Simulation summary

Calculations on Al4SiC2 (P3m1) with r2SCAN yield an atomic volume of 13 A^3/atom.
With r2SCAN+rVV10, we obtain for Sn2Ge2Sb5 (P-3m1) an atomic volume of 28 A^3/atom.
Calculations on Rh2Pt3Zn3 (Pmmm) with r2SCAN yield an atomic volume of 14 A^3/atom.
Calculations on ScSb3S6 (P21/m) with r2SCAN+rVV10 yield an atomic volume of 25 A^3/atom.
Calculations on LaPtAu (P-62m) with r2SCAN yield an atomic volume of 23 A^3/atom.
With r2SCAN+rVV10, we obtain for Li2CdSiTe4 (I-42m) an atomic volume of 30 A^3/atom.
Calculations on La3Rh2Pt (P63/mmc) with r2SCAN yield an atomic volume of 25 A^3/atom.
Experiment gives Ag3VO4 (C2/c) a volume of 14.58 Å³/atom (100 K, diffraction). With HSE06, we obtain for Ag3VO4 (Pnma) an atomic volume of 16 A^3/atom.
Calculations on Ti3Ge (Fm-3m) with r2SCAN yield an atomic volume of 16 A^3/atom.
Calculations on Ta5Re2Os8Al5 (P4/mmm) with r2SCAN yield an atomic volume of 15 A^3/atom.
Calculations on MnCoGe2 (Cmcm) with r2SCAN yield an atomic volume of 14 A^3/atom.
With r2SCAN, we obtain for Be2As2O7 (P-1) an atomic volume of 9 A^3/atom.
Calculations on HfMoRu (P4mm) with r2SCAN yield an atomic volume of 16 A^3/atom.
With r2SCAN, we obtain for Cu6In (P-3m1) an atomic volume of 13 A^3/atom.
Calculations on Ni2Sc2O5 (P-1) with r2SCAN+U yield an atomic volume of 11 A^3/atom.
Measurements on AgInS2 (R-3m) find a volume of 19.76 Å³/atom (diffraction). With r2SCAN, we obtain for AgInS2 (Fd-3m) an atomic volume of 20 A^3/atom.
Calculations on MnGeS3 (C2/c) with r2SCAN+rVV10 yield an atomic volume of 20 A^3/atom.
Calculations on NaOsWO6 (R3) with HSE06 yield an atomic volume of 12 A^3/atom.
With r2SCAN, we obtain for NbWO4 (P-1) an atomic volume of 11 A^3/atom.
Calculations on BPTeSe3 (R3m) with r2SCAN+rVV10 yield an atomic volume of 22 A^3/atom.
With r2SCAN+rVV10, we obtain for HfSbPS6 (P21/c) an atomic volume of 25 A^3/atom.
Calculations on MnScHf2O5N (P31m) with r2SCAN+U yield an atomic volume of 12 A^3/atom.
Calculations on HfTi2Mn2H2 (I4/mmm) with r2SCAN yield an atomic volume of 13 A^3/atom.
Calculations on HgSeS3 (P31) with r2SCAN yield an atomic volume of 26 A^3/atom.
Calculations on Zn3SnO5 (Pmc21) with r2SCAN+rVV10 yield an atomic volume of 12 A^3/atom.
With r2SCAN, we obtain for Ba2Sr3(BO3)3Cl (C2221) an atomic volume of 16 A^3/atom.
With r2SCAN, we obtain for Cu2NbO3 (P-1) an atomic volume of 13 A^3/atom.
Calculations on SrCuScF6 (P1) with r2SCAN yield an atomic volume of 14 A^3/atom.
With r2SCAN+rVV10, we obtain for ScPtGe2As5 (P21/m) an atomic volume of 22 A^3/atom.
Calculations on AlSnTaO6 (P42nm) with r2SCAN+rVV10 yield an atomic volume of 11 A^3/atom.
Calculations on Y6Sc3C2N6 (P-31m) with r2SCAN+rVV10 yield an atomic volume of 15 A^3/atom.
Calculations on La2Mo2O9 (P1) with r2SCAN yield an atomic volume of 14 A^3/atom.